Measurements on MoO3 (Pnma) find a volume of 12.69 Å³/atom (diffraction). When molybdenum trioxide-II in P2_1/m is calculated with r2SCAN+rVV10, the volume is 12 Å³ per atom. When RuCoNiAl3 in P3m1 is calculated with PBEsol, the volume is 12 Å³ per atom.